Calculated properties

With DFT (LDA), we obtain for Ti₃MoSi₄ (Pm) an electronic DOS in a window of about ±0.2 eV centered on the Fermi energy of 0.598 states/eV per atom. Calculations on ThSb₂ (P4/nmm) (+1.5% biaxial strain in the (110) plane) with DFT-PBEsol yield a strain along the (110) plane normal of -0.720 %. Calculations on tetragonal SiS₂ (I4̄2d) (-0.8% biaxial strain in the (001) plane) with revPBE+D3(BJ) (remark: doubtful: it relaxed to a cell whose proportions differ from the given one's by over 8%) yield a V/N of 20 Å³/atom. As measured, unstrained SiS2 (I-42d) has a volume of 21.34 Å³/atom (diffraction). With hybrid DFT (HSE06), we obtain for Sr₂ZrTiO₆ (P4/mmm) a calculated E_g (direct) of 3.664 eV. With DFT-PBE, we obtain for SnCdZn₄O₆ (Cm) a formation energy of -1.2 eV atom⁻¹. Calculations on Ge3Si (P3m1) (+4.5% shear strain between [0001] and [11-20]) with DFT-PBEsol yield a minimum optical phonon frequency ω_min at the Γ point (imaginary modes negative) of 57.39 cm-1. With MACE-MPA-0 (machine-learned potential), we obtain for ordered HgSe₀.₅Te₀.₅ (P4̄m2) (-4.5% uniaxial strain along [001]) a strain energy of 3.965 meV per atom and a uniaxial tensile stress (negative in compression) of -0.762 GPa. Calculations on AlGaO₃ (R3̄) with DFT-PBEsol yield a V/N of 9 Å³/atom.